Calculated properties

According to r2SCAN, hexagonal diamond Sn has an electronic density of states near the Fermi level (within about 0.2 eV) of 0.029 states/eV per atom.
At the r2SCAN level, Ag2CoSiO4 (I-42m, no. 121) shows an electronic density of states near the Fermi level (within about 0.2 eV) of 0.091 states/eV per atom, a spin polarization near the Fermi level of -87.81 % and a maximum local spin moment of 2.551 μB.
According to WC, NbNiGe (P4/nmm, no. 129) (at the lattice parameters of ZrNiGe) has an electronic density of states near the Fermi level (within about 0.2 eV) of 0.872 states/eV per atom.
As measured, PtTe2 (P-3m1) has a plasma energy of 3.43 eV (in the basal plane, at 10 K, from infrared reflectivity, on a single crystal). At the r2SCAN level, PtTe2 (Pnnm, no. 58) shows an electronic density of states near the Fermi level (within about 0.2 eV) of 0.656 states/eV per atom, a ħω_p (directional average) of 3.663 eV and a product of resistivity and electron mean free path, averaged over directions of 17.91 10⁻¹⁶ Ω m².
At the HSE06 level, ZrNi2Si2 (I4/mmm) (+0.75% uniaxial strain along [001]) shows an electronic density of states near the Fermi level (within about 0.2 eV) of 0.368 states/eV per atom, an elastic strain energy of 0.411 meV per atom and a stress along the uniaxial loading direction (positive for tension) of 1.210 GPa.
According to PBEsol, Ca2Cu2AsSb (P-6m2, no. 187) (+2.4% (10-10) biaxial strain) has an electronic density of states near the Fermi level (within about 0.2 eV) of 0.192 states/eV per atom, an elastic strain energy of 8.686 meV per atom and an average in-plane stress (tensile positive) of 2.659 GPa.
At the r2SCAN+SOC level, TiPSe (Immm, no. 71) (at the lattice parameters of ZrPSe) shows an electronic density of states near the Fermi level (within about 0.2 eV) of 0.277 states/eV per atom.
According to r2SCAN, InSn (P4/mmm, no. 123) (external pressure of 3 GPa) has an electronic density of states near the Fermi level (within about 0.2 eV) of 0.467 states/eV per atom and a Fermi-surface average of v_F of 12.51 10⁵ m/s.
At the LDA level, SrCaAuAl (Amm2, no. 38) shows an electronic density of states near the Fermi level (within about 0.2 eV) of 0.840 states/eV per atom and a Fermi-surface average of v_F of 3.919 10⁵ m/s.
According to BLYP+SOC, RuPt5 (Cmmm, no. 65) has an electronic density of states near the Fermi level (within about 0.2 eV) of 1.473 states/eV per atom.
At the LDA level, MoPtTe4 (P-3m1, no. 164) shows an electronic density of states near the Fermi level (within about 0.2 eV) of 0.602 states/eV per atom and a maximum local spin moment of 0.000 μB.
According to PBEsol, Na3HgF6 (R3, no. 146) (external pressure of 8 GPa) (remark: doubtful: the average over energy may be far from the value at the Fermi level itself, and can even change the other way) has an electronic density of states near the Fermi level (within about 0.2 eV) of 0.974 states/eV per atom.
According to r2SCAN, ZrNiCuAl (F-43m) has an electronic density of states near the Fermi level (within about 0.2 eV) of 0.421 states/eV per atom, a Fermi-surface average of v_F of 3.895 10⁵ m/s, a ħω_p (directional average) of 3.466 eV and a product of resistivity and electron mean free path, averaged over directions of 17.46 10⁻¹⁶ Ω m².
At the HLE17 level, NbReS3Se (P3m1, no. 156) shows an electronic density of states near the Fermi level (within about 0.2 eV) of 0.773 states/eV per atom.
According to r2SCAN+rVV10, Ti2WNi (Fm-3m, no. 225) has an electronic density of states near the Fermi level (within about 0.2 eV) of 0.447 states/eV per atom and a Fermi-surface average of v_F of 3.224 10⁵ m/s.
At the rev-vdW-DF2 level, Pb5C4Ge (I-4m2) (-0.5% biaxial strain in the (001) plane) shows an electronic density of states near the Fermi level (within about 0.2 eV) of 0.149 states/eV per atom.
According to rMS-RPBEl, ZrCu6Al (P4/mmm, no. 123) has an electronic density of states near the Fermi level (within about 0.2 eV) of 0.547 states/eV per atom.
At the optB88-vdW level, Ti4PN2S (P-6m2, no. 187) shows an electronic density of states near the Fermi level (within about 0.2 eV) of 0.409 states/eV per atom.
At the AM05 level, Si4CGe3 (Amm2, no. 38) (external pressure of 3 GPa) shows an electronic density of states near the Fermi level (within about 0.2 eV) of 0.078 states/eV per atom.
At the LDA level, ordered MoSi0.75Ge0.25 (C2/m, no. 12) shows an electronic density of states near the Fermi level (within about 0.2 eV) of 0.736 states/eV per atom.
According to r2SCAN, ordered W0.5Mo0.5O2 (Cmmm, no. 65) (-2.25% strain applied along the [001] axis) has an electronic density of states near the Fermi level (within about 0.2 eV) of 0.257 states/eV per atom, a ħω_p (directional average) of 4.003 eV, a product of resistivity and electron mean free path, averaged over directions of 17.33 10⁻¹⁶ Ω m² and a stress along the uniaxial loading direction (positive for tension) of -10.36 GPa.
According to r2SCAN, Al3Ge (Fm-3m, no. 225) (remark: doubtful: the k-mesh, or the interpolation on it, may be too coarse) has an electronic density of states near the Fermi level (within about 0.2 eV) of 0.352 states/eV per atom and a Fermi-surface average of v_F of 13.63 10⁵ m/s.
At the rMGGAC level, Ag2LaCu (F-43m, no. 216) shows an electronic density of states near the Fermi level (within about 0.2 eV) of 0.663 states/eV per atom and a Fermi-surface average of v_F of 4.248 10⁵ m/s.
According to PBEsol+SOC, Sc2RuNi (P4/mmm) has an electronic density of states near the Fermi level (within about 0.2 eV) of 0.413 states/eV per atom.